Computed values

We ran HSE on orthorhombic perovskite bismuth indate (Pna21) and found that its calculated minimum direct band gap is 4.365 eV.
Experiment gives ZnO2 (Pa-3) a band gap of 4.6 eV (nanostructure, optical absorption). We ran DFT-LDA on In substituting for Zn in ZnO2 (Pa-3) (1 in 16) (remark: doubtful) and found that its calculated maximum gap around the Fermi energy is 1.609 eV.
When rhombohedral Mg1 Pd4 Sn2 Y1 (R-3m) is calculated with HSE, the near-Fermi-level density of states (DOS, window half-width ≈ 0.2 eV) is 0.344 states/eV per atom.
When rhombohedral Co1 Cu4 Ni1 (R-3m) is calculated with GGA-PBEsol, the E_f is 0.6 eV/atom.
We ran r²SCAN on the (110) surface of Mg5Pd4Ni (P4/mmm) (8.5 Å film) (remark: doubtful) and found that its near-Fermi-level density of states (DOS, window half-width ≈ 0.2 eV) is 0.376 states/eV per atom.
When tetragonal Al4 Co2 Nb1 Ru3 (P4mm) is calculated with r²SCAN, the lattice constant a is 3.007 Å and the unit-cell parameter c is 14.58 Å.
We ran PET-OMat-S (machine-learned potential) on the (10-10) facet of hexagonal Ir3 La2 Ru1 (P63/mmc) (film 4.7 angstroms in thickness) and found that its surface energy γ is 1.3 J/m2.
When Al substituting for Cd (site 3 of 3) in CdHgTe2 (P3m1) (1 in 9) is calculated with GGA-PBEsol (remark: doubtful), the energy of substitution is 0.4 eV.
When a nanosheet of monoclinic Mo1 S6 V2 (C2/m) (2L) is calculated with rVV10, the cleavage energy Ecl is 0.5 J/m2.
When Cd3Zn3S2TeSe3 (Pm) is calculated with Stillinger-Weber (force field), the Voigt–Reuss–Hill shear modulus is 32.19 GPa, the Young's modulus (Voigt–Reuss–Hill average) is 82.85 GPa, the highest Γ-point phonon frequency of the simulation cell is 421.5 1/cm, the Cd3Zn3S2Se4–Cd3Zn3S2Te4 mixing energy (Pm endmembers as reference) is -11.01 meV atom⁻¹, the Poisson's ratio νH in the Hill approximation is 0.287 and the longitudinal sound velocity vl (polycrystalline) is 4.506 km s⁻¹.
We ran GGA-PBEsol on the (10-11) facet of rhombohedral Ag7 Cu2 (R-3) (film 8.3 angstroms in thickness) and found that its near-Fermi-level density of states (DOS, window half-width ≈ 0.2 eV) is 0.287 states/eV per atom.
We ran r²SCAN on the (100) facet of tetragonal B1 Co1 La1 N1 (P4/nmm) (film 16.6 angstroms in thickness) and found that its surface energy γ is 1.9 J/m2.
We ran rVV10 on a nanosheet of monoclinic BaSe2O5 (barium pyroselenite) (C2/c) (1 monolayer) (remark: doubtful) and found that its orientationally averaged effective hole mass (harmonic average) is 5.625 m_e.
When orthorhombic Au1 La1 S2 (Pmma) is calculated with HSE, the calculated minimum direct band gap is 1.282 eV.
When trigonal Al2 Mg1 Si2 Sr1 (P-3m1) is calculated with vdW-DF2, the atomic volume is 22 Å³ per atom.
We ran HSE on the (001) facet of orthorhombic Ge6 Ta2 W1 (C222) (film 6.7 angstroms in thickness) and found that its calculated band gap is 0.0 eV.
When the (001) facet of tetragonal In4 Pd1 (P4/nbm) (film 5.8 angstroms in thickness) is calculated with EV93 (remark: doubtful: the k-mesh, or the interpolation on it, may be too coarse), the workfunction is 3.5 eV.
We ran HSE12 on a (001) slab of Ge1 Sc1 Tb1 (~8 Å thick, outermost Tb replaced by Lu) and found that its near-Fermi-level density of states (DOS, window half-width ≈ 0.2 eV) is 0.901 states/eV per atom.
We ran optB88-vdW on orthorhombic Al4 Cu1 Ni1 Pt2 (Pmmm) and found that its atomic volume is 14 Å³ per atom.
When tetragonal Pd2 Si2 Zr1 (I4/mmm) is calculated with GGA-PBEsol, the atomic volume is 16 Å³ per atom.
We ran GGA-PBEsol on Ca-site K in tetragonal Ba1 Bi1 Ca1 Cu1 O5 (P4mm) (substituted fraction x = 1/4) and found that its lattice constant a is 3.987 Å, its unit-cell parameter c is 8.556 Å, its ⟨dNN⟩ (dopant site, 8-fold coordination) is 2.705 Å and its change in average atomic volume is 0.546 %.
We ran GGA-PBEsol on the (101) facet of tetragonal La1 Ni4 Si2 (I4/mcm) (film 7.7 angstroms in thickness) and found that its surface energy γ is 1.8 J/m2.
We ran HISS on a neutral vacancy on the Mg sublattice (site 3 of 3) in monoclinic Cd1 Mg3 O7 Zn3 (Cm) (calculated in a cell of 28 atoms) and found that its calculated maximum gap around the Fermi energy is 1.553 eV, its calculated E_gap (HOMO-LUMO) is 0.866 eV, its total spin moment ms of the cell is 2 μ_B and its largest atomic spin magnetic moment is 0.738 μ_B.
When trigonal N4 Sc2 Zr3 (P-3m1) is calculated with r²SCAN (remark: doubtful: the average over energy may be far from the value at the Fermi level itself, and can even change the other way), the near-Fermi-level density of states (DOS, window half-width ≈ 0.2 eV) is 0.348 states/eV per atom.